Computed values

At the MACE-MPA-0 (machine-learned potential) level, AlYO3 (space group P3m1, trigonal) (remark: doubtful: it relaxed to a cell whose proportions differ from the given one's by over 8%) shows an atomic volume of 13.1 Å³ per atom. Experimentally, AlYO3 (P63/mmc) has a volume of 12.34 Å³/atom (diffraction).
According to DFT-PBEsol, In3AlN4 (space group P3m1) has an atomic volume of 14.2 Å³ per atom.
According to PET-OMAD-S (machine-learned potential), GaAlAs2 (space group Pmn21) has an atomic volume of 22.8 Å³ per atom.
At the PET-OMat-S (machine-learned potential) level, W2B (space group I4/mcm) (-1% biaxial strain in the (001) plane) shows an atomic volume of 12.3 Å³ per atom. In experiments on unstrained W2B (I4/mcm), the volume is 12.26 Å³/atom (diffraction).
At the DFT-PBEsol level, orthorhombic nickel monosilicide (space group Pnma, orthorhombic) (-0.5% uniaxial strain along [010]) shows an atomic volume of 11.8 Å³ per atom. As measured, unstrained NiSi (Pnma) has a volume of 12.10 Å³/atom (diffraction).
At the PET-OMat-S (machine-learned potential) level, Cd2SnGeAs4 (space group C2) shows an atomic volume of 28.0 Å³ per atom.
According to PET-OMat-S (machine-learned potential), zinc tin nitride (space group Cm, monoclinic) has an atomic volume of 14.0 Å³ per atom.
According to MS2, GaAlAsSb (space group Pmm2) has an atomic volume of 25.8 Å³ per atom.